{"compound": "rhombohedral La2O3", "space_group": "R-3c", "method": "LDA", "theoretical lowest direct bandgap [eV]": 3.949, "experimental value": "La2O3 (C-form, Ia-3): optical gap = 5.6 eV (film, onset of strong absorption, UV absorption edge)"}
{"compound": "tetragonal ordered Sr0.5Ca0.5ZnCl4", "space_group": "I-4", "method": "r²SCAN+D3(BJ)-ATM", "formation energy [eV/atom]": -2.1}
{"compound": "orthorhombic CoSi", "space_group": "Pnma", "system": "+2.4% biaxial strain in the (001) plane", "method": "MACE-MPA-0 (machine-learned potential)", "frequency of the lowest Γ-point optical mode (negative values denote imaginary frequencies) [cm-1]": 158.1}
{"compound": "HfSe", "space_group": "P-6m2", "method": "r2SCAN", "V/N [A^3/atom]": 19}
{"compound": "Na4BaBi2", "space_group": "R-3m", "method": "PET-MAD-S 1.6 (machine-learned potential)", "frequency of the lowest Γ-point optical mode (negative values denote imaginary frequencies) [cm-1]": 39.59}
{"compound": "trigonal ordered Cd2PbSe2.5Te0.5", "space_group": "P3m1", "system": "at 0.5 GPa", "method": "AM05", "V/N [A^3/atom]": 33}
{"compound": "trigonal RuPd", "space_group": "P-3m1", "method": "PBEsol+DMFT", "largest long-lived d-shell local moment in the paramagnetic state [μB]": 0.140, "max. instantaneous d moment [μB]": 1.609, "quasiparticle mass enhancement factor m*/mb": 1.193}
{"compound": "tetragonal Ti5MoCo4", "space_group": "P4/mmm", "system": "+0.75% biaxial strain in the (110) plane", "method": "EAM (force field)", "V/N [A^3/atom]": 15}
{"compound": "orthorhombic Li2H4O2BrI", "space_group": "Pmm2", "method": "r2SCAN", "maximum distance from Li to its first-shell neighbors [Å]": 2.049}
{"compound": "orthorhombic Rh5Zn", "space_group": "Cmmm", "method": "PET-OMAD-S (machine-learned potential)", "remark": "without LO-TO splitting", "maximum zone-center phonon frequency (no LO-TO splitting) [cm-1]": 229}
{"compound": "trigonal CuAsTe", "space_group": "P-3m1", "method": "r2SCAN", "frequency of the lowest Γ-point optical mode (negative values denote imaginary frequencies) [cm-1]": 40.19}
{"compound": "monoclinic MgFe2O3", "space_group": "C2/m", "method": "PBEsol", "remark": "not the ground state", "formation energy [eV/atom]": -1.5}
{"compound": "rhombohedral Ni3AgAu2In6", "space_group": "R-3", "system": "+4.5% biaxial strain in the (0001) plane, other dimensions held", "method": "PET-MAD-S 1.6 (machine-learned potential)", "strain energy per atom [meV/atom]": 39.23, "⟨σ∥⟩ (tension positive) [GPa]": 6.305}
{"compound": "hexagonal NaBC", "space_group": "P63/mmc", "system": "+1.5% biaxial strain in the (0001) plane", "method": "r2SCAN", "remark": "without LO-TO splitting", "maximum zone-center phonon frequency (no LO-TO splitting) [cm-1]": 1005}
{"compound": "tetragonal NaCa2SbO", "space_group": "P4/mmm", "method": "PET-OMAD-S+D3(BJ) (machine-learned potential)", "V/N [A^3/atom]": 20}
{"compound": "tetragonal NbAs", "space_group": "I41md", "method": "PBEsol", "V/N [A^3/atom]": 17, "experimental value": "volume = 17.39 Å³/atom (diffraction)"}